Simulation summary

Au3CsSe2 (P-3m1) | r²SCAN | cell volume per atom: 31.5 Å^3/atom; vs lab value: volume 29.64 Å³/atom (diffraction)
antifluorite rubidium telluride (Fm-3m) | PBEsol | cell volume per atom: 50.1 Å^3/atom
Al2GaN4Sc (R-3m) | PET-OMAD-S+D3(BJ) (machine-learned potential) | cell volume per atom: 9.1 Å^3/atom
LaNi2Si2 (I4/mmm) | r²SCAN | cell volume per atom: 16.3 Å^3/atom
ω-titanium, +1% [1-100] uniaxial strain | LDA | cell volume per atom: 15.9 Å^3/atom; vs lab value: unstrained Ti (P63/mmc): volume 17.64 Å³/atom (diffraction)
Al4Sr (Fmmm) | PBEsol | cell volume per atom: 21.8 Å^3/atom
ordered Nb0.5Ta0.5Mo (Fm-3m) | LAK | cell volume per atom: 17.4 Å^3/atom
CaIn2 (P63/mmc) | r2SCAN+SOC | cell volume per atom: 27.0 Å^3/atom